When the point defect Te_Se (next to 3 Y) in La₃Se₆Y₂ (space group C2/m, monoclinic) (1 in 18) is calculated with HSE06+D3(BJ), the density of states within about 0.4 eV of the Fermi level is 0.259 states/eV per atom.

When F₆NaRh (space group Fm3̄m, cubic) is calculated with SevenNet-l3i5 (machine-learned potential), the lowest optical phonon at the zone centre (negative if imaginary) is -29.69 cm⁻¹.

When the (100) surface of Ga3Al2P5 (space group C2) (17.2 Å film) is calculated with r²SCAN+D3(BJ) (remark: doubtful: it includes the strain energy of another functional's geometry), the surface energy is 1.64 J/m².

We ran r²SCAN on the FeGaIr (101̄0) surface (space group P6̄2m, hexagonal) (10.3 Å film) and found that its work function is 4.87 eV.

When the GaKPo₂ (101) surface (space group I4/mcm, tetragonal) (8.2 Å film) is calculated with GGA-PBEsol, the ionization potential is 4.39 eV.

We ran r²SCAN on the Al₄Ni₃Ru (110) surface (space group P4/mmm, tetragonal) (4.2 Å film) and found that its surface energy is 1.99 J/m².

We ran GGA-PBEsol on Pd substituting for Rh in HfRhNi2 (space group P4/mmm) (1 in 8) and found that its density of states within about 0.4 eV of the Fermi level is 0.834 states/eV per atom, its net spin moment of the cell is 0.000 μB and its largest spin moment on one atom is 0.000 μB.

We ran r²SCAN+D3(BJ)-ATM on the neutral point defect Va_Br in BaBrCaSb (space group R3̄m, rhombohedral) (32-atom cell, from the pure elements) (remark: doubtful: it includes the strain energy of another functional's geometry) and found that its formation energy is 4.55 eV.

When a neutral Sb vacancy (4-fold site) in La2ZrRh4Sb3 (space group P-4m2) (30-atom cell) is calculated with r²SCAN, the mean outward shift of the defect site's first shell of neighbours is -0.295 Å and the largest shift of a host atom is 0.299 Å.

We ran r²SCAN on the (11-20) surface of Sc2SeS (space group P63/mmc) (5.5 Å film) and found that its mean distance to the nearest neighbour is 2.498 Å, its distance between the film's outermost nuclei is 4.077 Å and its shortest distance between two atoms is 2.413 Å.

We ran GGA-PBEsol on the neutral point defect Va_In (site 2 of 2) in GeIn₂MnO₆ (space group R3, rhombohedral) (40-atom cell) and found that its density of states within about 0.4 eV of the Fermi level is 0.145 states/eV per atom, its spin polarisation near the Fermi level is 98.05 %, its net spin moment of the cell is 16.99 μB and its largest spin moment on one atom is 4.132 μB.

When a neutral Au vacancy (next to 2 Au and 10 Cu) in Au5Cu7 (space group C2/m) (36-atom cell) is calculated with HSE, the density of states within about 0.4 eV of the Fermi level is 0.230 states/eV per atom.

When the point defect Co_Pd (12-fold site) in La₃Pd₅Si (space group C2/m, monoclinic) (1 in 20) is calculated with GGA-PBEsol, the substitution energy is 1.53 eV.

When CoMnTi₄ (space group P2/m, monoclinic) is calculated with LDA, the volume is 13.3 Å³ per atom.

Measurements on Y2Fe17 (R-3m) find an ordered moment of 1.94 μB (for Fe, 10 K, neutron powder diffraction). We ran N12 on rhombohedral Y2Fe17 (space group R-3m) and found that its density of states within about 0.4 eV of the Fermi level is 1.137 states/eV per atom, its spin polarisation near the Fermi level is -23.32 % and its largest spin moment on one atom is 2.550 μB.

When the point defect Nb_Mo (site 2 of 4) in Mo₃Ta₂ (space group P4/mmm, tetragonal) (16.7% Nb) is calculated with r²SCAN+SOC, the density of states within about 0.4 eV of the Fermi level is 0.730 states/eV per atom.

When ordered Al₁.₅In₀.₅O₃ (space group C2/m, monoclinic) is calculated with HSEsol, the mean electron effective mass is 0.39 electron masses.

When the BiGaZn (110) surface (space group F4̄3m, cubic) (4.6 Å film) is calculated with GGA-PBEsol, the surface energy is 0.51 J/m².

When Ru₅TaTi₄ (space group P4/mmm, tetragonal) is calculated with GGA-PBEsol, the bulk modulus is 241 GPa.

We ran HISS+SOC on CdPb₂STe₂ (space group P3̄m1, trigonal) and found that its calculated band gap is 0.61 eV.

When C₄CoFeMn₂ (space group C2, monoclinic) is calculated with MACE-MPA-0 (machine-learned potential), the volume is 9.2 Å³ per atom.

We ran MACE-MPA-0 (machine-learned potential) on the point defect Se_P in B₂Mo₅P (space group Fmmm, orthorhombic) (1 in 4) and found that its substitution energy is 2.35 eV.

We ran GGA-PBEsol on the RhSn₂ (101) surface (space group I4/mcm, tetragonal) (10.6 Å film) and found that its work function is 4.44 eV.

When InGaAlSb3 (space group Cm) is calculated with r²SCAN0, the calculated widest gap near the Fermi level is 1.932 eV and the calculated gap between filled and empty levels is 1.932 eV.